[DFT (PBEsol)] rutile germanium dioxide(100), 13.3 Å slab: mean distance to the closest neighbouring atom = 1.864 Å, slab thickness d between the centres of the outermost atoms = 13.03 Å, closest atom–atom distance = 1.822 Å
[DFT (PBE)] zinc-blende SiGe(110), d_slab = 5.9 Å, hydrogen termination: computed min. direct gap = 1.590 eV
[MACE-MPA-0+D3(BJ) (machine-learned potential)] laitakarite (Bi4Se3) [R-3m], neutral Se-on-Bi antisite (next to 6 Se), 28-atom cell, Se-rich: energy of formation = 0.75 eV
[DFT (PBE)] rock-salt zirconium nitride: volume per atom = 12.2 Å^3/atom [experiment: volume 11.99 Å³/atom (diffraction)]